With LDA, we obtain for ScInN2 [Pmmn] a lattice constant a of 3.215 Å, a b of 4.523 Å, a cell length c of 6.341 Å, a D_calc of 6.763 g/cc, an average nearest-neighbor distance ⟨dNN⟩ of 2.218 Å and an average distance from In to its 6 nearest neighbors of 2.289 Å.
Calculations on tetragonal zirconium dihydride with r²SCAN yield a lattice constant a of 3.522 Å and a cell length c of 4.430 Å. When it is measured, a = 3.522, c = 4.449 Å (body-centred tetragonal, powder, X-ray diffraction).
Calculations on ordered Zr0.5Ti0.5Si [Pmc21] with PBEsol yield a lattice constant a of 3.702 Å, a b of 5.137 Å, a cell length c of 6.737 Å, a D_calc of 5.061 g/cc, an average nearest-neighbor distance ⟨dNN⟩ of 2.530 Å and a minimum interatomic distance of 2.422 Å.
With PBEsol, we obtain for a Sn-on-Sb substitution in CsMnSb [P4/nmm] (1 out of 8) a lattice constant a of 4.543 Å, a cell length c of 9.239 Å, an average distance from the impurity site to the 4 nearest atoms of 2.720 Å and a change in average atomic volume of 0.056 %.
With PBE, we obtain for Li4Zn4AsP3 [P-43m] a lattice constant a of 5.802 Å.
Calculations on a W-on-Hf substitution in ordered Hf0.25Ti0.75Si [Pm] (1 out of 4) with PBEsol yield a lattice constant a of 5.009 Å, a b of 3.649 Å, a cell length c of 6.506 Å, an average distance from the impurity site to the 7 nearest atoms of 2.619 Å and a change in average atomic volume of -1.493 %.
With PBEsol, we obtain for a Zn-on-Li substitution in AgLiTcCl6 [R3] (1 out of 4) a lattice constant a of 6.224 Å, a cell length c of 17.37 Å, an average distance from the impurity site to the 6 nearest atoms of 2.454 Å and a change in average atomic volume of 0.804 %.
With r²SCAN, we obtain for an As-on-Se substitution in ordered PbSe0.5Te0.5 [P-1] (1 out of 8) (remark: doubtful: the cells may differ in a second way, such as a distortion that only some of them made, so their differences needn't come from the stated change) a lattice constant a of 4.478 Å, a b of 7.786 Å, a cell length c of 7.767 Å and a change in average atomic volume of -0.685 %.